{"compound": "Sn3GeO8", "space_group": "Cmmm", "system": "+2% uniaxial strain along [010], other dimensions held", "method": "DFT (PBE)", "hole mass (harmonic mean over directions) [m_e]": 1.593}
{"compound": "CdIn2SiO4", "space_group": "No. 164", "method": "r2SCAN+rVV10", "volume [Å³/atom]": 14.4}
{"compound": "Mn3Co2PtGe6", "space_group": "No. 65", "method": "DFT (PBEsol)", "energy of formation [eV/atom]": -0.20}
{"compound": "Al7GaP4As4", "space_group": "No. 25", "method": "PET-OMAD-S (machine-learned potential)", "bulk modulus [GPa]": 76}
{"compound": "Pb2ZrSnO6", "space_group": "No. 87", "method": "DFT (r2SCAN)", "mean electron mass [m_e]": 0.32}
{"compound": "CuPt-ordered Ga2SbAs", "space_group": "No. 160", "method": "DFT (PBEsol)", "volume [Å³/atom]": 25.9}
{"compound": "GdB6", "space_group": "No. 221", "method": "DFT (LDA)", "largest spin moment on one atom [μB]": 7.025, "measured": "ordered moment = 6.9 μB (for Gd, neutron diffraction)"}
{"compound": "Y6TaNbO14", "space_group": "C2/m", "system": "-1.5% biaxial strain in the (010) plane", "method": "SevenNet-l3i5+D3(BJ) (machine-learned potential)", "energy relative to the unstrained cell [meV/atom]": 6.068, "mean in-plane stress, positive in tension [GPa]": -4.903}